DFT results

AsP7S12 [P1, no. 1] by r2SCAN+D3(BJ) -> hole effective mass mh* harmonically averaged over directions 1.404 mₑ, highest Γ-point phonon frequency of the simulation cell 509.1 cm^-1, mixing energy relative to As2S3 and P2S3 in the P21/c structure -0.772 meV per atom
Zn2Mg2STe2Se [Pm, no. 6] by DFT (r2SCAN) -> effective mass of electrons 0.19 mₑ
Mo2WSe6 [Cm] by rVV10 (remark: without LO-TO splitting) -> maximum zone-center phonon frequency (no LO-TO splitting) 321 cm^-1
MgCdSTe [Pmm2, no. 25] by DFT (r2SCAN) (remark: without LO-TO splitting) -> maximum zone-center phonon frequency (no LO-TO splitting) 316 cm^-1
WVTi [I4mm, no. 107] by SevenNet-l3i5 (machine-learned potential) -> G_VRH 38.12 GPa, Young's modulus (Voigt–Reuss–Hill average) 105.9 GPa, C11 236.5 GPa, C12 137.3 GPa, C13 125.6 GPa, C33 191.7 GPa
Pd2La2O5 [P42/m, no. 84], +4.5% shear, axes [001] and [110] by DFT (r2SCAN) -> lowest zone-center optical phonon frequency (negative if imaginary) 93.64 cm^-1, average ε∞ 6.571, orientationally averaged refractive index in the long-wavelength limit 2.563
PbTa2O6 [P4/mmm], +1.5% uniaxial strain along [001] by r2SCAN0 -> computed lowest direct bandgap 4.791 eV
TiCu2Ga [P63/mmc] by MS0 -> electronic density of states near the Fermi level (within about 0.2 eV) 0.423 states/eV per atom
AgAuNi2 [Fm-3m, no. 225] by BEEF-vdW -> enthalpy of formation 0.19 eV atom⁻¹
Li5HF4 [R-3m, no. 166], biaxially strained by +3% in the (0001) plane by PET-MAD-S 1.6 (machine-learned potential) -> cell volume per atom 8.4 Å^3/atom
RbAuClF2 [C2/m] by DFT (r2SCAN) -> total (electronic + ionic) dielectric constant 4.8
lithium aluminum tetrafluoride (LiAlF4) [Cmmm, no. 65] by RPA@r2SCAN -> enthalpy of formation -3.60 eV atom⁻¹
AgPd3Hf2 [P4mm, no. 99], uniaxial strain ∥ [001]: +0.5% by PET-OMat-S (machine-learned potential) (remark: without LO-TO splitting) -> maximum zone-center phonon frequency (no LO-TO splitting) 176 cm^-1
Sc2SiSe [P4/mmm, no. 123] by hybrid DFT (HSE06) (remark: doubtful: it includes the strain energy of another functional's geometry) -> enthalpy of formation -1.31 eV atom⁻¹
tetragonal Ni3Ta, biaxially strained by -1.2% in the (100) plane by hybrid DFT (HSE06) -> cell volume per atom 11.8 Å^3/atom; vs experiment: unstrained Ni3Ta (I4/mmm): volume 12.26 Å³/atom (diffraction)
ordered Ga2Te1.5Se1.5 [P1, no. 1], under 4 GPa pressure by HISS -> computed Eg 2.21 eV